Crystal & Space group & System & Theory & Calculated electronic band gap [eV] & measured \\
\hline
orthorhombic CaPb$_{3}$ & Imm2 & - & r²SCAN & 0.00 & CaPb3 (L1_2, Pm-3m): band gap = 0 eV (a metal, no gap) \\
tetragonal BaHBr & P4/nmm & - & HSE06 & 4.18 & - \\
β2-Na2ThF6 & - & - & HSE06 & 9.07 & - \\
tetragonal AgInTe$_{2}$ & P$\bar{4}$m2 & - & HSE06 & 0.68 & AgInTe2 (I-42d): band gap = 1.03 eV \\
orthorhombic ZnAl$_{2}$GeN$_{4}$ & Pmn2$_{1}$ & - & r2SCAN+rVV10 & 3.54 & - \\
cubic ScIr$_{2}$Zn & Fm$\bar{3}$m & - & r²SCAN & 0.00 & - \\
hexagonal BaSrCa$_{2}$Te$_{4}$ & P6$_{3}$/mmc & start: r²SCAN & GW (G0W0@r2SCAN) & 2.99 & - \\
orthorhombic RbCl$_{3}$ & Pnma & - & HSE06 & 3.96 & - \\
tetragonal AlAsO$_{4}$ & I$\bar{4}$ & - & r²SCAN & 5.34 & - \\
cubic CaIrSb & F$\bar{4}$3m & - & r²SCAN & 0.00 & - \\
trigonal Na$_{4}$Ti$_{5}$O$_{12}$ & - & - & HSE06 & 4.21 & - \\
monoclinic MgC$_{4}$O$_{4}$ & C2/m & - & r²SCAN & 1.78 & - \\
K3OBr & Pm-3m & - & r2SCAN+rVV10 & 1.32 & - \\
Y2Be2SiO7 & P-421m & - & G0W0 with spin-orbit coupling & 8.01 & - \\
orthorhombic ScCl$_{2}$F & Immm & - & HSE06 & 5.00 & - \\
cubic Co$_{3}$Ge$_{7}$ & Im$\bar{3}$m & - & r²SCAN & 0.00 & - \\
RaBaSn2O6 & Fm-3m, No. 225 & - & DD-r2SCANH with spin-orbit coupling & 3.23 & - \\
monoclinic Ba$_{5}$O$_{4}$(O$_{2}$) & Cm & - & PBEsol & 2.04 & - \\
cubic perovskite CsYbF$_{3}$ & - & - & r2SCAN+rVV10 & 0.00 & - \\
rhombohedral HgSnF$_{6}$ & R$\bar{3}$ & - & HSE06 & 4.52 & - \\
orthorhombic AuBTe$_{2}$ & Ibam & - & HSE06 & 0.00 & - \\
triclinic Sc$_{16}$O$_{21}$ & P$\bar{1}$ & NSP calculation & r²SCAN & 0.51 & - \\
BiScO2Br2 & Pmma & - & HSE06 & 3.87 & - \\
monoclinic IrSbS & P2$_{1}$/c & - & HSE06 & 1.36 & - \\